DFT results

rev-vdW-DF2 predicts that tetragonal ZrTi₃O₈ (space group P4̄m2, No. 115) (-3.6% isotropic strain within the (110) plane) has a volume per atom of 11.8 Å³ per atom.
PBE predicts that orthorhombic BaHfInSi₂ (space group Cmmm, No. 65) (under 1.5 GPa) has a volume per atom of 23.9 Å³ per atom.
PET-MAD-S 1.6 (machine-learned potential) predicts that hexagonal SnO₂ (space group P6₂22, No. 180) has a volume per atom of 22.5 Å³ per atom. Experiment gives SnO2 (P42/mnm) a volume of 11.97 Å³/atom (diffraction).
GFN1-xTB (tight binding) predicts that zinc-blende AlAs (space group F-43m) (-3% biaxial strain in the (001) plane) has a volume per atom of 21.1 Å³ per atom. Experimentally, unstrained AlAs (F-43m) has a volume of 22.67 Å³/atom (diffraction).
MACE-MPA-0+D3(BJ) (machine-learned potential) predicts that high quartz (SiO₂) (+1.5% isotropic strain within the (0001) plane) has a volume per atom of 14.0 Å³ per atom. Measurements on unstrained SiO2 (P6222) find a volume of 13.23 Å³/atom (diffraction).
CHGNet 0.3.0 (machine-learned potential) predicts that hexagonal MgCdNF (space group P6̄m2, No. 187) (under 5 GPa) has a volume per atom of 14.1 Å³ per atom.
r2SCAN+D3(BJ) predicts that Al4Se3S (space group P3m1) has a volume per atom of 24.1 Å³ per atom.
PBE gives trigonal WMoN₂ (space group P3m1, No. 156) (+1.5% isotropic strain within the (112̄0) plane) a volume per atom of 12.0 Å³ per atom.
MACE-MPA-0 (machine-learned potential) predicts that tetragonal Na₃Cu₂ (space group P4/mmm, No. 123) (under 2 GPa) has a volume per atom of 21.1 Å³ per atom.
PBE gives InGaAsSb (space group Pmm2) a volume per atom of 29.9 Å³ per atom.
SevenNet-l3i5 (machine-learned potential) predicts that monoclinic Al₇P₃As₄ (space group C2, No. 5) (-1% isotropic strain within the (001) plane) has a volume per atom of 22.0 Å³ per atom.
r2SCAN predicts that rhombohedral HfSi₅N₈ (space group R3̄m, No. 166) has a volume per atom of 9.1 Å³ per atom.
MACE-MPA-0 (machine-learned potential) gives Zn2SSe (space group P3m1) (-1.2% biaxial strain in the (0001) plane) a volume per atom of 21.6 Å³ per atom.
PET-OMat-S (machine-learned potential) predicts that monoclinic TiPdNi₂Si₄ (space group Pm, No. 6) (-3% isotropic strain within the (001) plane) has a volume per atom of 13.6 Å³ per atom.
PBEsol predicts that Zr4ZnGeC2 (space group P-6m2) has a volume per atom of 16.4 Å³ per atom.
PBEsol predicts that hexagonal Ta₂NbC₃ (space group P6̄2m, No. 189) has a volume per atom of 11.9 Å³ per atom.
MACE-MPA-0 (machine-learned potential) predicts that BaCd3Te4 (space group Pm-3m) has a volume per atom of 33.5 Å³ per atom.
PBEsol gives CaMgGe (space group F-43m) a volume per atom of 25.2 Å³ per atom.
PBE predicts that CeVO4 (space group I41/amd) (+0.8% biaxial strain in the (100) plane) has a volume per atom of 14.8 Å³ per atom. In the lab, unstrained CeVO4 (I41/amd) shows a volume of 14.62 Å³/atom (diffraction).
GFN1-xTB (tight binding) predicts that rhombohedral SiSn (space group R3m, No. 160) (-3% isotropic strain within the (0001) plane) has a volume per atom of 26.5 Å³ per atom.
PBEsol gives In2Ga2P3As (space group Pm) a volume per atom of 23.4 Å³ per atom.
Stillinger-Weber (force field) gives HgCdSTe (space group P3m1) a volume per atom of 29.0 Å³ per atom.
PBEsol gives W3Nb4 (space group R3m) a volume per atom of 17.1 Å³ per atom.
PBE predicts that orthorhombic TiWO₅ (space group Pmn2₁, No. 31) has a volume per atom of 13.6 Å³ per atom.
PBE+D3(BJ) predicts that BiSbSe3 (space group Cm) (at 3 GPa) has a volume per atom of 24.8 Å³ per atom.
GFN1-xTB (tight binding) gives hexagonal Mo₂SSe₃ (space group P6̄m2, No. 187) (+0.75% isotropic strain within the (0001) plane) (remark: doubtful: it relaxed to a cell whose proportions differ from the given one's by over 8%) a volume per atom of 19.9 Å³ per atom.
PBEsol predicts that hexagonal VNbCN (space group P6̄m2, No. 187) has a volume per atom of 11.4 Å³ per atom.
CHGNet 0.3.0 (machine-learned potential) gives cubic TiNi₄Al (space group F4̄3m, No. 216) (-2.4% isotropic strain within the (001) plane) a volume per atom of 12.0 Å³ per atom.
PET-OMat-S (machine-learned potential) gives hexagonal SnSi₂ (space group P6/mmm, No. 191) a volume per atom of 20.6 Å³ per atom.
SevenNet-l3i5 (machine-learned potential) gives tetragonal Cd₄SnS₃Te₂ (space group I4mm, No. 107) (remark: doubtful: it relaxed to a cell whose proportions differ from the given one's by over 8%) a volume per atom of 25.8 Å³ per atom.
PBE gives orthorhombic Sr₂ZnBi₂ (space group Ibam, No. 72) a volume per atom of 34.3 Å³ per atom.
PBEsol predicts that monoclinic CoPtPd₂Si₄ (space group Pm, No. 6) has a volume per atom of 13.8 Å³ per atom.